First-principles data

* ZnCdSe2 [P-4m2, no. 115]: CAM-B3LYP computed direct gap Eg,dir 4.354 eV [lab value: ZnCdSe2 (alloy, F-43m): band gap = 2.1 eV (experimental value quoted from Adachi's 2009 compilation)]
* Mg4P6As12S [I-43m, no. 217]: HSE06 computed electronic band gap 1.04 eV
* Cu3Sn4 [C2/m, no. 12]: SevenNet-l3i5 (machine-learned potential) formation energy 0.02 eV per atom
* RbNaSb2S4 [C2, no. 5]: PBEsol wavenumber of the lowest-lying optical phonon at the Brillouin zone centre (negative if imaginary) 41.04 cm^-1, mean clamped-ion dielectric constant 6.173, long-wavelength refractive index n∞ averaged over polarisation directions 2.485
* W2TaAl [P42/mmc, no. 131]: EAM (force field) wavenumber of the lowest-lying optical phonon at the Brillouin zone centre (negative if imaginary) 100.4 cm^-1
* K2MgCdAs2 [P-4m2, no. 115]: WC average electron effective mass 0.09 m_0
* CoNi3S4 [P-43m, no. 215]: BEEF-vdW atomic volume 17.2 Å^3/atom
* ScWN3 [Ama2, no. 40]: HSE06 computed direct gap Eg,dir 2.801 eV
* ferruccite (sodium fluoroborate), pressure: 3 GPa: HSE06+BSE electron–hole binding energy of the lowest direct excitonic state 2.244 eV, energy of the first bright exciton 8.991 eV, n(589 nm) with excitonic effects 1.374 [lab value: NaBF4 (Cmcm) at ambient pressure: refractive index = 1.307 (at 589 nm, greatest principal value)]
* SrIn2O4 [P21/m]: AM05 atomic volume 15.0 Å^3/atom [lab value: SrIn2O4 (Pnma): volume = 13.10 Å³/atom (diffraction)]
* Na2Li2HfO4 [C2/m]: r2SCAN+D3(BJ)-ATM average electron effective mass 0.59 m_0
* LiIrS2 [P-3m1, no. 164]: PET-OMAD-S (machine-learned potential) wavenumber of the lowest-lying optical phonon at the Brillouin zone centre (negative if imaginary) 164.3 cm^-1
* HgZn7S4Se4 [P3m1, no. 156]: PET-OMat-S (machine-learned potential) bulk modulus 59 GPa
* HfPSe [Immm, no. 71]: r2SCAN+SOC atomic volume 18.9 Å^3/atom
* Cd5S4Se [Cm], +1.5% uniaxial strain along [010]: r2SCAN atomic volume 26.1 Å^3/atom
* Au5Ag [Cmmm, no. 65], +0.5% strain applied along the [010] axis: r2SCAN average DOS within approximately ±0.2 eV of the Fermi level 0.266 states/eV per atom, energy relative to the unstrained structure 0.044 meV/atom, longitudinal stress in uniaxial tension (+) or compression (−) 0.250 GPa
* CsRbSc2O4 [P-6m2]: HSE06 computed electronic band gap 4.07 eV
* Sc2Ni2Ga [Immm, no. 71], with the lattice vectors of Sc2Ni2Si: vdW-DF2 (remark: doubtful: the average over energy may be far from the value at the Fermi level itself, and can even change the other way) average DOS within approximately ±0.2 eV of the Fermi level 0.896 states/eV per atom
* Ag2ZnSiS4 [Pc, no. 7]: AK13 mean clamped-ion dielectric constant 5.059, long-wavelength refractive index n∞ averaged over polarisation directions 2.249
* K2SeCl4 [I4/mmm]: vdW-DF2 arithmetic mean of the Voigt and Reuss shear moduli 8.10 GPa, Hill-averaged Young's modulus 20.73 GPa, elastic stiffness c11 34.41 GPa, elastic stiffness c12 8.84 GPa, elastic stiffness c13 7.79 GPa
* HfSe [P-6m2]: HSE06 average DOS within approximately ±0.2 eV of the Fermi level 0.059 states/eV per atom
* AgCuCdSiSe4 [I-4]: r2SCAN atomic volume 24.0 Å^3/atom
* TaRu5Si4 [P4/mmm, no. 123], +0.75% isotropic strain within the (110) plane: HSE06 average DOS within approximately ±0.2 eV of the Fermi level 0.293 states/eV per atom, average of the two in-plane principal stresses (tension taken as positive) 2.389 GPa
* NaRhSSe [R3m, no. 160]: PET-OMAD-S (machine-learned potential) formation energy -0.73 eV per atom